1. litharge (PbO): rev-vdW-DF2 a-axis length 4.033 Å, c-axis length 5.039 Å, mass density 9.046 g/cm3, average nearest-neighbour interatomic distance 2.341 Å, shortest Pb–neighbor distance in the first coordination shell 2.341 Å, maximum first-shell Pb–neighbour separation r_max 2.341 Å; vs experiment: a = 3.99 Å (red, tetragonal, X-ray diffraction), density 9.334 g/cm³ (litharge, tetragonal, X-ray)
2. PdNi₂Si₃ [P4mm], uniaxial ε_[100] = +2%, ε_⊥ = 0: DFT-LDA DOS within ~0.4 eV of E_F 0.280 states/eV per atom, E_strain 2.797 meV per atom, applied uniaxial stress (σ > 0 for tension) 3.813 GPa
3. AgCuSe [Cmcm], applied [001]–[100] shear of +1.8%: DFT (PBEsol) E_strain 0.248 meV per atom, shear stress 0.253 GPa
4. Cs₂HfCdBr₆ [P3̄m1]: RPBE (remark: without LO-TO splitting) highest phonon wavenumber at q = 0 (without LO–TO splitting) 159 cm⁻¹
5. tetragonal BaTiO₃, biaxial ε_∥ = -0.5%, (100) plane: r2SCAN+SOC calculated E_g 2.2 eV; vs experiment: unstrained BaTiO3 (P4mm): band gap 3.1 eV (bulk)
6. delta-AuSn [P63/mmc]: DFT (PBEsol) (remark: doubtful) c-axis length 5.538 Å; vs experiment: a = 4.32, c = 5.53 Å (NiAs type)
7. PtCu [P3m1], biaxial ε_∥ = +0.75%, (0001) plane: DFT-LDA DOS within ~0.2 eV of E_F 0.553 states/eV per atom, E_strain 2.022 meV per atom, mean in-plane normal stress in the tension-positive convention 3.259 GPa
8. CdPb₅O₆, sheet, uniaxial ΔL/L_0 = +0.5% along the in-plane direction orthogonal to a shortest lattice vector: revPBE ionization energy 4.2 eV
9. SrCa₂MgGe₂ [Pmn2₁]: DFT (PBE) cell volume per atom 29 A^3/atom
10. ZnSe [Fm-3m]: PBE+D3(BJ) longitudinal wave speed c_L in a polycrystal 4.531 km/s, transverse wave speed c_T in a polycrystalline solid 2.467 km/s, Debye temperature derived from elastic moduli 309.7 K; vs experiment: ZnSe (F-43m): longitudinal speed of sound 4.58 km/s, transverse speed of sound 2.46 km/s, Debye temperature 273 K (from elastic constants, from measured elastic constants)
11. ZnSn₃O₄ [P4mm], using the CdSn₃O₄ cell parameters: DFT-LDA hole effective mass m_h* harmonically averaged over directions 1.133 m0
12. AuGaSTe [Pm]: DFT (PBEsol) DOS within ~0.2 eV of E_F 0.509 states/eV per atom
13. Fe₃CoB₂ [Fmm2]: DFT (PBE) DOS within ~0.2 eV of E_F 0.733 states/eV per atom, spin polarization P close to the Fermi level -16.47 %, largest single-site spin moment (m_max) 1.924 Bohr magnetons
14. GeSnSSe [R3m], at a pressure of 4 GPa: HSEsol (remark: doubtful: the step to a band edge, which was taken from another method's bands, may not hold here) calculated E_g 0.3 eV
15. 33R-SiC [R3m], uniaxial strain ∥ [112̄0]: +3%: MEAM (force field) cell volume per atom 11 A^3/atom; vs experiment: unstrained SiC (P3m1): volume 10.35 Å³/atom (diffraction)
16. SnGe₂O₆ [C2], biaxial ε_∥ = +1%, (010) plane: DFT (PBEsol) electron effective mass m* 0.38 m0
17. PtIrSi₂ [Pmn2₁], biaxial ε_∥ = +1%, (001) plane: DFT (PBEsol) maximum first-shell Pt–neighbour separation r_max 2.973 Å, strain perpendicular to the (001) plane -0.880 %
18. GaBP2 [P3m1], -1% uniaxial strain along [0001]: PET-MAD-S 1.6 (machine-learned potential) (remark: without LO-TO splitting) highest phonon wavenumber at q = 0 (without LO–TO splitting) 730 cm⁻¹
19. LaLuAl₂O₆ [Pmma], Pmma configuration, 67% heteroatomic pairs: PBE+D3(BJ) (remark: doubtful: it includes the strain energy of another functional's geometry) enthalpy of formation -3.4 eV per atom
20. TiZrGe [Cmcm], biaxial ε_∥ = +1.2%, (001) plane: DFT (PBEsol) maximum first-shell Ti–neighbour separation r_max 3.395 Å, strain perpendicular to the (001) plane -0.835 %
21. Hf₂TiVN₄ [P4mm], uniaxial ε_[100] = -3.6%, ε_⊥ = 0: r2SCAN meta-GGA calculated E_g 0.0 eV
22. HCrO₂ [Pm], uniaxial strain ∥ [001]: +2.4%: DFT (PBEsol) largest single-site spin moment (m_max) 2.696 Bohr magnetons, E_strain 1.861 meV per atom, applied uniaxial stress (σ > 0 for tension) 3.263 GPa
23. GeBi₄Te₇ [P3̄m1], at a pressure of 2 GPa: HSE06@PBE (remark: doubtful: the step to a band edge, which was taken from another method's bands, may not hold here) calculated E_g 0.6 eV; vs experiment: GeBi4Te7 (P-3m1) at ambient pressure: band gap 0.22 eV (0 K)
24. ordered Al₀.₅Ga₀.₅As [P3m1]: GFN1-xTB (tight binding) cell volume per atom 23 A^3/atom